{"formula": "Cu2InGaTe4", "sg": "I-4", "xc": "DFT-PBEsol", "volume [Å³ per atom]": 28.2}
{"formula": "rock-salt LaS", "sg": "Fm-3m", "xc": "DFT-PBEsol", "volume [Å³ per atom]": 24.4, "experiment": "volume 25.08 Å³/atom (diffraction)"}
{"formula": "ZnNaSb", "sg": "P4/nmm", "case": "-2% equibiaxial strain in (001)", "xc": "PET-OMAD-S (machine-learned potential)", "volume [Å³ per atom]": 23.2, "experiment": "unstrained ZnNaSb (P4/nmm): volume 24.61 Å³/atom (diffraction)"}
{"formula": "NiAl3", "sg": "R-3m", "xc": "PET-OMAD-S (machine-learned potential)", "volume [Å³ per atom]": 14.2}
{"formula": "AuBe", "sg": "Pm-3m", "xc": "PET-OMAD-S (machine-learned potential)", "volume [Å³ per atom]": 12.6, "experiment": "AuBe (P213): volume 12.71 Å³/atom (diffraction)"}
{"formula": "WC-type NbN", "case": "under uniaxial strain of -1% in the [11-20] direction", "xc": "CHGNet 0.3.0 (machine-learned potential)", "volume [Å³ per atom]": 11.1, "experiment": "unstrained NbN (P-6m2): volume 10.44 Å³/atom (diffraction)"}
{"formula": "AlBP2", "sg": "P3m1", "xc": "DFT-PBEsol", "volume [Å³ per atom]": 15.8}
{"formula": "ordered Ge0.25Si0.75", "sg": "P3m1", "case": "under uniaxial strain of -0.5% in the [0001] direction", "xc": "GFN1-xTB (tight binding)", "volume [Å³ per atom]": 22.5}
{"formula": "AlPtTi2", "sg": "P4/mmm", "xc": "DFT (r2SCAN)", "volume [Å³ per atom]": 15.8}
{"formula": "Sn6YLa", "sg": "Fm-3m", "xc": "DFT-PBEsol", "volume [Å³ per atom]": 25.8}
{"formula": "hcp Mg", "sg": "P63/mmc", "xc": "PET-OMAD-S (machine-learned potential)", "volume [Å³ per atom]": 22.4, "experiment": "volume 23.79 Å³/atom (diffraction)"}
{"formula": "Al6P5N", "sg": "P31m", "xc": "DFT-PBE", "volume [Å³ per atom]": 18.7}
{"formula": "cubic InSc3", "xc": "vdW-DF-C09", "volume [Å³ per atom]": 22.2, "experiment": "InSc3 (P63/mmc): volume 23.13 Å³/atom (diffraction)"}
{"formula": "α-Ta2C", "sg": "P-3m1", "case": "at 6 GPa", "xc": "DFT (LDA)", "volume [Å³ per atom]": 13.0, "experiment": "Ta2C (P-3m1) at ambient pressure: volume 13.77 Å³/atom (293 K, diffraction)"}
{"formula": "B2 AuZn", "sg": "Pm-3m", "xc": "vdW-DF", "volume [Å³ per atom]": 17.2, "experiment": "volume 16.23 Å³/atom (diffraction)"}
{"formula": "ordered Sc0.5In0.5N", "sg": "P4/mmm", "xc": "DFT-PBEsol", "volume [Å³ per atom]": 11.9}